When In2O3 (Ia-3) is measured, the formation enthalpy is -925.8 kJ/mol, or -1.919 eV/atom (298 K, Kubaschewski thermochemical tables). Within PBE, indium sesquioxide (space group C2/m, no. 12) is found to have a ΔEf of -1.50 eV/atom. Sn2NbTiO6 (space group I4mm, no. 107) (-1.5% biaxial strain in the (001) plane) was studied in PBEsol, where its out-of-plane strain normal to (001) equals 3.034 %. RuNiSi2 (space group Pmn21, no. 31) was studied in MACE-MPA-0 (machine-learned potential), where its cell volume per atom equals 13.1 Å3/atom. Within r2SCAN, RuNi (space group P4/mmm, no. 123) (remark: without LO-TO splitting) is found to have a top zone-centre optical mode of 238 cm⁻¹. TaCr3VN5 (space group Cm, no. 8) (+2.4% uniaxial strain along [010]) was studied in PBEsol, where its lattice parameter a equals 11.53 Å, its unit-cell parameter b equals 2.810 Å, its cell length c equals 5.394 Å, its ρ_calc equals 8.738 g/cm^3, its mean distance to the closest neighbouring atom equals 2.003 Å and its d_min(Ta–first shell) equals 2.079 Å. Within PBE+D3(BJ), In2SeS (space group P-6m2) (+2% biaxial strain in the (0001) plane) (remark: without LO-TO splitting) is found to have a top zone-centre optical mode of 262 cm⁻¹. Within PET-OMat-S (machine-learned potential), yttrium trihydride (space group Fm-3m, no. 225) (+2.4% biaxial strain in the (001) plane, other dimensions held) is found to have a strain energy per atom of 5.576 meV per atom and a mean biaxial stress (tension positive) of 4.109 GPa. Experiment gives YBa2TaO6 (Fm-3m) at ambient pressure a band gap of 4.6 eV (powder, diffuse reflectance). Within HSE06@PBE, YBa2TaO6 (space group P4/mmm) (at 12 GPa) is found to have a calculated E_gap of 2.30 eV.